Relaxed structures from a DFT study of interstitial Cr in YOF (R-3m)

They can include metastable forms and reference structures, such as a clean host or a free molecule. Learned potentials proposed many of the starting structures, and made any amorphous part.

A periodic cell (CrF22O22Y22, charge +4, net moment 2 μB), relaxed in HSE06:
67
Lattice="7.5924 -6.5752 0 -7.5924 -2.1917 6.2998 -1.8981 -7.6711 -6.2998" pbc="T T T"
F 1.983 -12.032 -5.557
F -0.003 -8.705 -5.641
Y 1.775 -9.86 -4.871
Y 3.788 -13.174 -4.549
Y -1.887 -9.878 -4.519
O 3.793 -10.396 -4.108
O 2.148 -7.802 -3.976
O -1.863 -7.653 -3.989
O 0.087 -10.888 -3.94
Cr 3.797 -8.761 -3.16
O -3.786 -6.429 -2.374
O -0.03 -13.124 -2.306
O -1.902 -9.864 -2.294
O -5.709 -9.847 -2.25
O 5.453 -9.728 -2.331
O 0.025 -6.553 -2.319
O 2.368 -9.593 -2.221
O 3.802 -7.122 -2.196
Y -3.803 -10.966 -1.82
Y -1.895 -7.658 -1.798
Y -5.74 -7.644 -1.782
Y -0.051 -10.977 -1.739
Y 0.021 -4.372 -1.736
Y 1.745 -7.575 -1.525
Y 3.85 -11.057 -1.409
Y 5.816 -7.678 -1.43
F -3.793 -8.538 -0.826
F -1.873 -12.063 -0.724
F 1.842 -11.966 -0.707
F 0.041 -8.829 -0.744
F -7.681 -8.75 -0.718
F -1.821 -5.477 -0.664
F 1.99 -5.458 -0.717
F 0.007 -2.257 -0.66
F 4.035 -8.931 -0.35
F -4.043 -10.779 0.341
F -1.993 -14.263 0.718
F -0.036 -10.903 0.748
F -1.839 -7.759 0.698
F -5.77 -7.671 0.657
F 1.874 -7.66 0.727
F 0.088 -4.403 0.719
F 5.807 -7.576 0.806
F -3.799 -4.601 0.816
Y -3.849 -8.661 1.395
Y -1.735 -12.156 1.53
Y -7.604 -8.782 1.737
Y 0.052 -8.748 1.737
Y 3.803 -8.765 1.818
Y -5.694 -5.49 1.793
Y -1.851 -5.505 1.776
Y 1.913 -5.458 1.777
O -2.371 -10.129 2.211
O -1.882 -3.305 2.248
O 1.903 -9.861 2.292
O -7.61 -6.604 2.32
O 0.03 -6.604 2.304
O 3.802 -6.566 2.302
O -3.802 -6.715 2.363
O -0.087 -8.841 3.939
O -5.723 -5.499 3.984
O -1.902 -5.492 3.994
Y -3.784 -6.561 4.54
Y -0.013 -6.599 4.522
Y -5.702 -3.275 4.518
F -3.904 -4.485 5.492
F -1.977 -7.696 5.559

A periodic cell (CrF22O22Y22, charge +3, net moment 3 μB), relaxed in HSE06:
67
Lattice="7.5924 -6.5752 0 -7.5924 -2.1917 6.2998 -1.8981 -7.6711 -6.2998" pbc="T T T"
F 0.01 -8.722 -5.618
Y 1.799 -9.919 -4.79
Y 3.791 -13.14 -4.537
Y -1.898 -9.865 -4.538
O 0.044 -10.925 -3.981
O 3.798 -10.616 -4.023
O 2.17 -7.828 -4.017
O -1.872 -7.646 -3.993
Cr 3.797 -8.767 -3.151
O 0.004 -13.131 -2.318
O -5.702 -9.868 -2.263
O -1.883 -9.863 -2.304
O 2.187 -9.7 -2.279
O 5.425 -9.706 -2.285
O 3.797 -6.916 -2.28
O 0.05 -6.571 -2.324
O -3.795 -6.513 -2.335
Y -3.792 -10.958 -1.79
Y 0.014 -10.951 -1.768
Y -5.727 -7.675 -1.772
Y -1.886 -7.676 -1.783
Y 0.004 -4.372 -1.741
Y 3.8 -11.075 -1.511
Y 1.797 -7.608 -1.527
Y 5.796 -7.615 -1.514
F -1.816 -12.076 -0.752
F -3.789 -8.647 -0.765
F 1.855 -12.026 -0.686
F 0.014 -8.806 -0.721
F -7.636 -8.749 -0.705
F -1.848 -5.468 -0.706
F 1.952 -5.461 -0.704
F -0.006 -2.235 -0.685
F 3.818 -8.785 -0.448
F -3.817 -10.939 0.444
F -1.95 -14.265 0.702
F -0.012 -10.919 0.717
F -5.743 -7.684 0.703
F -1.853 -7.701 0.684
F 1.818 -7.65 0.748
F 0.045 -4.401 0.7
F 3.847 -4.397 0.719
F 5.771 -7.589 0.758
F -3.801 -4.503 0.761
Y -1.795 -12.117 1.523
Y -3.797 -8.651 1.508
Y -7.594 -8.777 1.737
Y -0.01 -8.774 1.764
Y 3.794 -8.768 1.787
Y -5.704 -5.475 1.779
Y -1.863 -5.475 1.768
Y 1.896 -5.483 1.766
O -2.186 -10.027 2.277
O 1.885 -9.862 2.301
O -7.64 -6.578 2.32
O -3.795 -6.637 2.331
O -0.001 -6.594 2.314
O 3.806 -6.577 2.297
O -1.888 -3.283 2.259
O -0.041 -8.8 3.977
O -5.718 -5.505 3.99
O -1.905 -5.478 3.999
Y -3.789 -6.587 4.533
Y 0.005 -6.571 4.53
Y -5.691 -3.285 4.534
F -3.871 -4.466 5.538
F -1.945 -7.657 5.578

A periodic cell (CrF22O22Y22, charge +2, net moment 4 μB), relaxed in HSE06 with forces of up to 0.13 eV/Å left:
67
Lattice="7.5924 -6.5752 0 -7.5924 -2.1917 6.2998 -1.8981 -7.6711 -6.2998" pbc="T T T"
F -0.01 -8.749 -5.613
Y 1.879 -9.851 -4.594
Y -1.919 -9.838 -4.57
Y 3.892 -13.07 -4.518
O -0.031 -10.937 -4.012
O 3.778 -10.936 -4.007
O -1.91 -7.651 -4.004
O 1.907 -7.641 -4.02
O 0.008 -13.164 -2.328
O 1.871 -9.866 -2.33
O 5.675 -9.868 -2.322
O -5.705 -9.791 -2.322
O -1.926 -9.844 -2.315
O -3.87 -6.588 -2.32
O -0.04 -6.568 -2.33
O 3.776 -6.554 -2.058
Y 1.745 -7.734 -1.825
Y 5.808 -7.733 -1.82
Y -0.027 -4.384 -1.769
Y 3.765 -10.954 -1.749
Y -3.786 -10.933 -1.746
Y -0.03 -10.946 -1.748
Y -5.727 -7.655 -1.695
Y -1.931 -7.669 -1.739
F -1.9 -12.053 -0.726
F -5.718 -11.99 -0.741
F 1.861 -12.029 -0.701
F -7.63 -8.755 -0.704
F -3.812 -8.751 -0.661
F -0.047 -8.772 -0.734
F -1.943 -5.483 -0.726
F 0.01 -2.185 -0.727
F 3.767 -8.715 -0.629
F 1.873 -5.473 -0.649
Cr 3.771 -6.558 -0.051
F -5.726 -7.661 0.639
F 1.834 -7.666 0.606
F 5.7 -7.678 0.616
F 3.777 -4.356 0.576
F -1.912 -14.221 0.68
F -3.809 -10.961 0.671
F -0.039 -10.93 0.684
F -1.905 -7.663 0.679
F -3.819 -4.391 0.677
F -0.051 -4.364 0.671
Y -1.919 -12.043 1.704
Y -3.808 -8.757 1.703
Y -7.616 -8.747 1.704
Y -0.016 -8.746 1.706
Y -5.753 -5.468 1.708
Y -1.921 -5.477 1.701
Y 3.779 -8.895 1.787
Y 1.748 -5.398 1.775
O 3.768 -6.56 1.948
O 1.873 -9.859 2.29
O -1.941 -9.835 2.289
O -7.617 -6.568 2.273
O -3.831 -6.595 2.272
O -0.042 -6.558 2.295
O -1.913 -3.292 2.295
O -0.005 -8.747 3.966
O -5.731 -5.452 3.968
O -1.915 -5.455 3.977
Y -3.827 -6.405 4.464
Y -0.027 -6.566 4.551
Y -5.719 -3.258 4.554
F -1.914 -7.675 5.658

A periodic cell (CrF22O22Y22, charge +1, net moment 1 μB), relaxed in HSE06 with forces of up to 0.10 eV/Å left:
67
Lattice="7.5924 -6.5752 0 -7.5924 -2.1917 6.2998 -1.8981 -7.6711 -6.2998" pbc="T T T"
F 0.001 -8.747 -5.619
Y 1.844 -9.9 -4.675
Y -1.905 -9.858 -4.55
Y 3.802 -13.123 -4.545
O 0.006 -10.951 -3.995
O 3.8 -10.808 -3.996
O -1.875 -7.656 -3.997
O 2.022 -7.744 -3.999
Cr 3.797 -8.767 -3.152
O 0.011 -13.141 -2.314
O -5.693 -9.87 -2.281
O -1.889 -9.865 -2.304
O 2.029 -9.788 -2.308
O 5.573 -9.79 -2.305
O 3.794 -6.726 -2.308
O -3.796 -6.563 -2.324
O 0.008 -6.564 -2.31
Y -3.791 -10.962 -1.759
Y 0.03 -10.944 -1.766
Y -5.707 -7.678 -1.761
Y -1.895 -7.677 -1.764
Y -0.027 -4.363 -1.752
Y 3.798 -11.026 -1.632
Y 1.839 -7.633 -1.632
Y 5.75 -7.634 -1.628
F -1.837 -12.066 -0.726
F 1.876 -12.049 -0.692
F -7.601 -8.756 -0.699
F -0.005 -8.788 -0.707
F -3.789 -8.708 -0.725
F -1.878 -5.479 -0.696
F 1.915 -5.462 -0.695
F 0.002 -2.212 -0.685
F 3.803 -8.763 -0.543
F -3.8 -10.962 0.539
F -1.912 -14.264 0.691
F 0.008 -10.938 0.703
F -5.712 -7.671 0.692
F -1.873 -7.676 0.689
F 1.84 -7.66 0.722
F 5.741 -7.616 0.725
F -3.801 -4.442 0.721
F 0.011 -4.394 0.695
F 3.816 -4.404 0.705
Y -1.837 -12.092 1.628
Y -3.795 -8.699 1.629
Y -7.563 -8.787 1.749
Y 1.89 -5.489 1.749
Y -0.028 -8.781 1.763
Y 3.793 -8.764 1.756
Y -5.695 -5.473 1.761
Y -1.883 -5.472 1.758
O -2.026 -9.937 2.304
O 1.891 -9.861 2.3
O -7.598 -6.586 2.306
O -3.794 -6.587 2.32
O -0.008 -6.584 2.311
O 3.801 -6.578 2.293
O -1.897 -3.281 2.277
O -0.003 -8.775 3.991
O -5.714 -5.494 3.994
O -1.9 -5.477 4.003
Y -3.8 -6.603 4.541
Y 0.011 -6.566 4.547
Y -5.685 -3.292 4.547
F -1.916 -7.651 5.592
F -3.841 -4.438 5.572

A periodic cell (CrF22O22Y22, charge -1, net moment 3 μB), relaxed in HSE06 with forces of up to 0.13 eV/Å left:
67
Lattice="7.5924 -6.5752 0 -7.5924 -2.1917 6.2998 -1.8981 -7.6711 -6.2998" pbc="T T T"
F -0.003 -8.757 -5.665
Y 3.789 -13.147 -4.558
Y 1.828 -9.893 -4.614
Y -1.848 -9.832 -4.518
O -0.015 -11.047 -4.032
O 3.807 -11.009 -4.04
O -1.928 -7.631 -4.027
Cr 3.824 -8.814 -3.188
O 0.02 -13.159 -2.313
O -5.703 -9.868 -2.295
O -1.947 -9.908 -2.274
O 2.088 -9.858 -2.303
O 5.578 -9.825 -2.318
O -3.793 -6.646 -2.292
O -0.001 -6.491 -2.275
Y 0.047 -10.876 -1.818
Y -5.705 -7.686 -1.752
Y -1.824 -7.722 -1.793
Y -0.04 -4.339 -1.756
Y 3.82 -11.088 -1.685
Y -3.81 -10.962 -1.738
Y 1.849 -7.653 -1.704
Y 5.683 -7.613 -1.653
F -5.746 -12.061 -0.717
F -1.823 -12.075 -0.733
F 1.876 -12.06 -0.684
F -7.576 -8.78 -0.709
F -3.795 -8.767 -0.675
F -1.886 -5.495 -0.674
F 1.852 -5.443 -0.67
F -0.013 -2.186 -0.692
F 0.005 -8.795 -0.645
F 3.796 -8.68 -0.556
F -3.776 -11.048 0.559
F -1.84 -14.276 0.663
F -0.005 -10.939 0.711
F -5.704 -7.667 0.694
F -1.869 -7.668 0.692
F 1.833 -7.668 0.718
F 5.732 -7.655 0.72
F -3.805 -4.377 0.682
F -0.033 -4.37 0.696
F 3.776 -4.409 0.659
Y -1.855 -12.132 1.632
Y 3.798 -8.766 1.742
Y -3.773 -8.648 1.689
Y -5.718 -5.468 1.747
Y 1.885 -5.516 1.733
Y -7.545 -8.865 1.805
Y -0.046 -8.784 1.771
Y -1.883 -5.441 1.755
O -5.494 -9.888 2.293
O -2.021 -9.91 2.323
O 1.881 -9.852 2.292
O -7.575 -6.591 2.307
O -0.022 -6.578 2.308
O 3.788 -6.593 2.285
O -3.798 -6.495 2.288
O -1.905 -3.274 2.29
O -0.007 -8.758 3.993
O -3.798 -8.662 4.045
O -5.724 -5.461 3.995
O -1.889 -5.469 4.014
Y -5.707 -3.276 4.54
Y 0.023 -6.555 4.56
Y -3.814 -6.549 4.562
F -1.868 -7.632 5.635

A periodic cell (CrF22O22Y22, charge -2, net moment 2 μB), relaxed in HSE06:
67
Lattice="7.5924 -6.5752 0 -7.5924 -2.1917 6.2998 -1.8981 -7.6711 -6.2998" pbc="T T T"
F -0.005 -8.757 -5.707
Y 3.771 -13.136 -4.558
Y 1.783 -9.856 -4.572
Y -1.796 -9.802 -4.486
Y 0.046 -6.73 -4.462
O -0.017 -11.098 -4.055
O -1.968 -7.6 -4.053
O 3.813 -11.01 -4.036
Cr 3.846 -8.8 -3.182
O 0.021 -13.175 -2.319
O -5.711 -9.868 -2.298
O 2.128 -9.874 -2.28
O 5.582 -9.817 -2.319
O -3.801 -6.654 -2.293
O -1.987 -9.937 -2.249
O -0.009 -6.439 -2.247
Y 0.046 -10.818 -1.849
Y -1.777 -7.751 -1.824
Y -0.043 -4.319 -1.752
Y 3.835 -11.102 -1.692
Y -3.827 -10.972 -1.733
Y -5.705 -7.68 -1.747
Y 1.795 -7.688 -1.74
Y 5.682 -7.609 -1.641
F -5.749 -12.063 -0.712
F -1.824 -12.085 -0.733
F 1.878 -12.058 -0.684
F -7.571 -8.781 -0.708
F -3.809 -8.774 -0.669
F -1.892 -5.483 -0.659
F 1.861 -5.442 -0.671
F -0.01 -2.178 -0.693
F -0.002 -8.799 -0.599
F 3.805 -8.679 -0.555
F -1.846 -14.268 0.649
F -3.765 -11.053 0.559
F -0.005 -10.942 0.714
F -5.7 -7.657 0.693
F -1.866 -7.66 0.687
F 1.83 -7.679 0.711
F 5.727 -7.657 0.719
F -3.811 -4.375 0.682
F -0.037 -4.375 0.691
F 3.779 -4.408 0.653
Y -1.855 -12.141 1.626
Y 3.807 -8.771 1.735
Y -3.758 -8.638 1.684
Y -5.728 -5.477 1.739
Y 1.885 -5.535 1.726
Y -0.049 -8.788 1.779
Y -1.879 -5.432 1.752
O -5.457 -9.865 2.269
O -2.008 -9.906 2.324
O 1.879 -9.854 2.287
O -7.575 -6.583 2.31
O -0.028 -6.583 2.308
O 3.786 -6.604 2.281
O -3.799 -6.487 2.288
O -1.914 -3.281 2.294
O -0.001 -8.753 3.999
O -3.789 -8.663 4.037
O -5.718 -5.457 3.994
O -1.89 -5.479 4.016
Y -5.705 -3.274 4.533
Y -3.818 -6.557 4.566
Y 0.033 -6.546 4.566
F -1.87 -7.633 5.634

A periodic cell (CrF22O22Y22), relaxed in HSE06:
67
Lattice="7.5924 -6.5752 0 -7.5924 -2.1917 6.2998 -1.8981 -7.6711 -6.2998" pbc="T T T"
F -0.003 -8.741 -5.626
Y 1.891 -9.875 -4.677
Y -1.891 -9.851 -4.559
Y 3.807 -13.106 -4.534
O 0.007 -10.949 -4.008
O 3.802 -10.84 -4
O 1.99 -7.727 -4.001
O -1.867 -7.649 -3.992
Cr 3.797 -8.767 -3.152
O 0.015 -13.143 -2.318
O -5.694 -9.868 -2.257
O -1.887 -9.859 -2.317
O 1.998 -9.807 -2.305
O 5.606 -9.808 -2.301
O 3.793 -6.693 -2.304
O -3.79 -6.556 -2.316
O 0.012 -6.56 -2.297
Y -3.783 -10.966 -1.799
Y 0.04 -10.937 -1.781
Y -5.696 -7.663 -1.753
Y -1.888 -7.665 -1.762
Y -0.037 -4.367 -1.766
Y 3.798 -10.973 -1.636
Y 1.881 -7.66 -1.631
Y 5.704 -7.659 -1.627
F -1.824 -12.072 -0.747
F 1.872 -12.053 -0.691
F -7.601 -8.75 -0.7
F -0.009 -8.79 -0.702
F -3.778 -8.694 -0.736
F -1.88 -5.478 -0.684
F 1.921 -5.464 -0.683
F 0.006 -2.217 -0.677
F 3.807 -8.752 -0.41
F -3.804 -10.97 0.406
F -1.918 -14.262 0.68
F 0.012 -10.935 0.697
F -5.71 -7.674 0.681
F -1.869 -7.674 0.688
F 1.826 -7.655 0.745
F 5.764 -7.598 0.741
F -3.813 -4.454 0.732
F 0.011 -4.4 0.695
F 3.82 -4.41 0.705
Y -1.878 -12.066 1.628
Y -3.796 -8.753 1.632
Y -1.894 -5.488 1.749
Y 1.893 -5.48 1.748
Y -7.553 -8.783 1.763
Y -0.038 -8.789 1.778
Y 3.785 -8.76 1.795
Y -5.702 -5.485 1.758
O -1.996 -9.919 2.302
O 1.889 -9.867 2.314
O -7.601 -6.589 2.293
O -3.8 -6.594 2.311
O -0.012 -6.582 2.315
O 3.804 -6.575 2.303
O -1.896 -3.283 2.253
O -0.005 -8.776 4.005
O -5.723 -5.502 3.989
O -1.904 -5.48 3.993
Y -3.805 -6.62 4.53
Y 0.008 -6.574 4.548
Y -5.699 -3.299 4.556
F -1.919 -7.645 5.591
F -3.863 -4.456 5.556

A periodic cell (CrF22O22Y22, net moment 4 μB), relaxed in HSE06 with forces of up to 0.15 eV/Å left:
67
Lattice="7.5924 -6.5752 0 -7.5924 -2.1917 6.2998 -1.8981 -7.6711 -6.2998" pbc="T T T"
F -0.018 -8.78 -5.624
Y 3.8 -13.122 -4.55
Y 1.792 -9.919 -4.648
Y -1.916 -9.859 -4.547
O -0.035 -10.987 -4.011
O 3.807 -10.891 -4.012
O -1.891 -7.667 -4.001
O 1.884 -7.694 -4.021
Cr 3.721 -8.654 -3.246
O 0.006 -13.156 -2.303
O -5.689 -9.867 -2.287
O -1.896 -9.866 -2.297
O 5.752 -9.883 -2.273
O 1.883 -9.849 -2.3
O -3.799 -6.569 -2.327
O -0.021 -6.564 -2.285
Y 0.013 -10.957 -1.752
Y -5.696 -7.667 -1.759
Y -1.912 -7.666 -1.759
Y -3.79 -10.967 -1.741
Y 3.803 -10.98 -1.691
Y 5.765 -7.664 -1.673
Y 0.008 -4.379 -1.736
Y 1.798 -7.642 -1.648
F -3.787 -8.722 -0.751
F -5.718 -12.084 -0.706
F -1.858 -12.07 -0.697
F 1.899 -12.055 -0.701
F -7.585 -8.769 -0.687
F -0.021 -8.775 -0.678
F -1.91 -5.503 -0.673
F 1.902 -5.481 -0.68
F 0.021 -2.193 -0.667
F 3.807 -8.77 -0.578
F -3.795 -10.938 0.577
F -1.894 -14.258 0.694
F 0.03 -10.964 0.684
F -1.873 -7.661 0.689
F 1.859 -7.666 0.708
F -5.695 -7.644 0.656
F 5.724 -7.65 0.714
F -3.799 -4.396 0.711
F -0.009 -4.401 0.688
F 3.794 -4.398 0.7
Y -3.797 -8.671 1.618
Y -1.798 -12.102 1.695
Y -7.566 -8.79 1.744
Y -5.68 -5.466 1.748
Y -1.888 -5.468 1.749
Y -0.023 -8.782 1.765
Y 3.796 -8.77 1.751
Y 1.884 -5.501 1.752
O -1.885 -9.903 2.301
O 1.897 -9.857 2.305
O -7.55 -6.602 2.289
O -0.005 -6.582 2.313
O 3.795 -6.581 2.289
O -3.786 -6.527 2.313
O -1.898 -3.284 2.292
O -3.797 -8.822 4.007
O 0.017 -8.763 4.017
O -5.694 -5.484 4.003
O -1.888 -5.478 4.013
Y -3.789 -6.612 4.534
Y 0.007 -6.572 4.561
Y -5.681 -3.293 4.552
F -1.894 -7.663 5.609

A periodic cell (CrF22O22Y22, net moment 2 μB), relaxed in HSE06 with forces of up to 0.11 eV/Å left:
67
Lattice="7.5924 -6.5752 0 -7.5924 -2.1917 6.2998 -1.8981 -7.6711 -6.2998" pbc="T T T"
F -0.028 -8.755 -5.639
Y 1.846 -9.852 -4.659
Y -1.906 -9.856 -4.553
Y 3.794 -13.109 -4.542
O -0.008 -10.957 -4
O 3.823 -10.806 -3.983
O -1.903 -7.662 -4.002
O 1.851 -7.648 -4.043
Cr 3.781 -8.76 -3.161
O 0.008 -13.141 -2.31
O -5.694 -9.861 -2.29
O -1.885 -9.864 -2.304
O 1.992 -9.774 -2.327
O 3.767 -6.712 -2.326
O -3.8 -6.562 -2.329
O -0.041 -6.556 -2.292
O 5.76 -9.901 -2.248
Y -3.787 -10.964 -1.758
Y 0.046 -10.931 -1.774
Y -5.699 -7.663 -1.76
Y -1.909 -7.671 -1.759
Y 3.838 -10.99 -1.659
Y 5.738 -7.686 -1.65
Y 1.817 -7.626 -1.676
Y 0.009 -4.381 -1.741
F -5.718 -12.084 -0.736
F -1.851 -12.061 -0.72
F 1.894 -12.03 -0.707
F -7.599 -8.751 -0.702
F -0.022 -8.782 -0.69
F -3.793 -8.715 -0.744
F 1.933 -5.466 -0.677
F 0.029 -2.199 -0.665
F 3.815 -8.779 -0.556
F -1.898 -5.525 -0.645
F -3.813 -10.931 0.549
F -5.693 -7.641 0.649
F -1.93 -14.26 0.678
F 0.019 -10.943 0.69
F -1.888 -7.707 0.713
F 1.856 -7.666 0.722
F 5.722 -7.637 0.733
F -3.797 -4.421 0.731
F 0.007 -4.402 0.696
F 3.824 -4.385 0.704
Y -3.83 -8.73 1.648
Y -1.813 -12.102 1.677
Y -7.591 -8.774 1.739
Y -0.039 -8.795 1.771
Y 3.791 -8.763 1.754
Y -5.68 -5.477 1.754
Y -1.889 -5.483 1.756
Y 1.892 -5.483 1.75
O -1.997 -9.96 2.33
O 1.89 -9.861 2.301
O -7.544 -6.598 2.287
O -3.789 -6.579 2.318
O -0.006 -6.587 2.307
O 3.796 -6.569 2.29
O -1.895 -3.289 2.285
O 0.004 -8.771 3.995
O -5.683 -5.488 3.999
O -1.894 -5.486 4.008
Y -3.79 -6.618 4.535
Y 0.008 -6.572 4.548
Y -5.688 -3.293 4.547
F -1.923 -7.673 5.592

A periodic cell (CrF22O22Y22, charge -2, net moment 4 μB), relaxed in HSE06 with forces of up to 0.15 eV/Å left:
67
Lattice="7.5924 -6.5752 0 -7.5924 -2.1917 6.2998 -1.8981 -7.6711 -6.2998" pbc="T T T"
F -0.006 -8.766 -5.672
Y 3.793 -13.134 -4.562
Y 1.825 -9.897 -4.623
Y -1.845 -9.831 -4.509
O -0.021 -11.055 -4.039
O 3.802 -11.004 -4.033
O -1.929 -7.628 -4.025
Cr 3.798 -8.82 -3.19
O 0.025 -13.155 -2.311
O -5.699 -9.863 -2.293
O -1.953 -9.902 -2.265
O 2.073 -9.863 -2.298
O 5.526 -9.86 -2.292
O -3.792 -6.655 -2.292
O 0.004 -6.486 -2.274
Y 0.045 -10.869 -1.823
Y -1.808 -7.713 -1.786
Y -0.037 -4.28 -1.795
Y 3.799 -11.103 -1.675
Y -3.82 -10.958 -1.73
Y -5.709 -7.693 -1.75
Y 5.733 -7.651 -1.699
Y 1.847 -7.643 -1.695
F -5.746 -12.06 -0.717
F -1.825 -12.061 -0.722
F 1.88 -12.072 -0.681
F -7.57 -8.776 -0.699
F -3.794 -8.77 -0.671
F -1.89 -5.51 -0.678
F 1.862 -5.456 -0.655
F 0.003 -8.785 -0.644
F 3.799 -8.666 -0.56
F -0.007 -2.189 -0.641
F -3.793 -11.059 0.558
F 0.008 -10.937 0.631
F -1.86 -14.263 0.66
F -5.696 -7.673 0.681
F -1.873 -7.675 0.7
F 1.838 -7.662 0.714
F 5.742 -7.649 0.714
F -3.789 -4.372 0.671
F -0.039 -4.375 0.686
F 3.781 -4.402 0.662
Y -1.807 -12.097 1.675
Y 3.823 -8.753 1.736
Y -3.795 -8.627 1.692
Y 1.871 -5.528 1.728
Y -1.881 -5.448 1.75
Y -7.543 -8.88 1.797
Y -0.048 -8.861 1.813
Y -5.771 -5.432 1.786
O -5.508 -9.889 2.294
O -2.083 -9.887 2.297
O 1.953 -9.812 2.264
O -7.568 -6.678 2.271
O -0.023 -6.573 2.309
O 3.791 -6.582 2.282
O -3.797 -6.486 2.285
O -1.892 -3.274 2.292
O -3.798 -8.672 4.04
O -0.004 -8.678 4.028
O -5.661 -5.509 4.026
O -1.887 -5.459 4.016
Y -5.76 -3.312 4.502
Y -3.788 -6.565 4.566
Y 0.023 -6.531 4.567
F -1.877 -7.638 5.64

A periodic cell (CrF22O22Y22, charge -1, net moment 5 μB), relaxed in HSE06:
67
Lattice="7.5924 -6.5752 0 -7.5924 -2.1917 6.2998 -1.8981 -7.6711 -6.2998" pbc="T T T"
F -0.018 -8.775 -5.622
Y 1.844 -9.904 -4.687
Y -1.915 -9.875 -4.565
Y 3.805 -13.165 -4.549
O -0.026 -10.973 -3.99
O 3.835 -11.022 -4.012
O -1.884 -7.678 -4.001
Cr 3.672 -8.729 -3.242
O 0.025 -13.155 -2.297
O -5.681 -9.855 -2.288
O -1.888 -9.863 -2.302
O 5.748 -9.927 -2.271
O 1.99 -9.81 -2.327
O -3.797 -6.613 -2.28
O -0.032 -6.568 -2.289
O 3.685 -6.554 -2.253
Y 0.039 -10.95 -1.768
Y -1.898 -7.685 -1.759
Y 3.85 -11.025 -1.686
Y -3.78 -10.934 -1.736
Y -5.71 -7.683 -1.743
Y 5.69 -7.61 -1.711
Y 0.013 -4.369 -1.732
Y 1.804 -7.603 -1.635
F -5.732 -12.079 -0.744
F -1.811 -12.067 -0.708
F 1.886 -12.01 -0.709
F -7.561 -8.776 -0.687
F -3.781 -8.759 -0.671
F -0.009 -8.795 -0.702
F -1.903 -5.52 -0.653
F 0.016 -2.2 -0.67
F 3.818 -8.736 -0.58
F 1.856 -5.456 -0.648
F -3.805 -11.059 0.563
F -1.874 -7.682 0.637
F -5.667 -7.61 0.648
F -1.865 -14.288 0.655
F -0.007 -10.933 0.726
F 1.857 -7.666 0.703
F 5.726 -7.658 0.714
F -3.8 -4.368 0.681
F -0.02 -4.376 0.702
F 3.791 -4.408 0.669
Y -1.831 -12.165 1.68
Y -7.555 -8.79 1.734
Y 3.79 -8.776 1.745
Y -3.751 -8.574 1.719
Y 1.916 -5.481 1.75
Y -5.72 -5.423 1.741
Y -0.118 -8.754 1.824
Y -1.867 -5.505 1.79
O -2.029 -10.009 2.291
O -5.679 -9.822 2.255
O 1.89 -9.836 2.303
O -7.552 -6.612 2.28
O 3.803 -6.585 2.292
O -3.844 -6.452 2.265
O 0.063 -6.547 2.281
O -1.902 -3.281 2.291
O 0.057 -8.805 4.034
O -5.706 -5.479 3.993
O -1.868 -5.402 4.041
Y -3.739 -6.587 4.513
Y -0.033 -6.602 4.521
Y -5.677 -3.303 4.55
F -1.893 -7.655 5.659

A periodic cell (CrF22O22Y22, charge -1, net moment 3 μB), relaxed in HSE06 with forces of up to 0.16 eV/Å left:
67
Lattice="7.5924 -6.5752 0 -7.5924 -2.1917 6.2998 -1.8981 -7.6711 -6.2998" pbc="T T T"
F -0.007 -8.764 -5.616
Y 1.862 -9.883 -4.665
Y -1.915 -9.868 -4.567
Y 3.804 -13.135 -4.536
O -0.011 -10.96 -3.999
O 3.821 -10.929 -3.988
O -1.883 -7.663 -4.007
O 1.945 -7.666 -4.024
Cr 3.763 -8.796 -3.178
O 0.02 -13.149 -2.307
O -5.686 -9.852 -2.292
O -1.884 -9.862 -2.313
O 5.683 -9.873 -2.285
O 2.009 -9.797 -2.333
O -3.794 -6.609 -2.295
O -0.03 -6.561 -2.302
O 3.713 -6.633 -2.26
Y 0.04 -10.945 -1.775
Y -1.893 -7.684 -1.763
Y 3.828 -11.022 -1.655
Y -3.785 -10.932 -1.749
Y -5.711 -7.678 -1.748
Y 1.826 -7.632 -1.654
Y 5.712 -7.6 -1.697
Y -0.013 -4.36 -1.744
F -5.738 -12.082 -0.735
F -1.819 -12.058 -0.728
F 1.877 -12.02 -0.701
F -7.568 -8.767 -0.685
F -3.782 -8.758 -0.691
F -0.012 -8.798 -0.701
F -1.893 -5.508 -0.659
F 1.875 -5.452 -0.664
F 0.008 -2.197 -0.672
F 3.82 -8.751 -0.576
F -3.811 -11.039 0.551
F -1.874 -7.683 0.635
F -1.888 -14.277 0.659
F -0.005 -10.931 0.711
F 1.864 -7.67 0.708
F -5.684 -7.634 0.655
F 5.729 -7.643 0.722
F -3.807 -4.387 0.704
F -0.017 -4.374 0.696
F 3.807 -4.389 0.682
Y -1.841 -12.132 1.654
Y -7.552 -8.785 1.741
Y 3.786 -8.772 1.743
Y -3.76 -8.653 1.715
Y 1.917 -5.478 1.737
Y -0.11 -8.754 1.818
Y -1.883 -5.524 1.792
Y -5.72 -5.44 1.754
O -2.042 -10.006 2.295
O 1.89 -9.845 2.305
O -7.565 -6.609 2.291
O 3.805 -6.577 2.289
O -3.854 -6.49 2.281
O 0.062 -6.543 2.273
O -1.903 -3.284 2.283
O 0.065 -8.801 4.034
O -5.714 -5.486 3.998
O -1.882 -5.404 4.04
Y -3.745 -6.615 4.506
Y -0.04 -6.599 4.513
Y -5.673 -3.306 4.548
F -1.902 -7.651 5.663
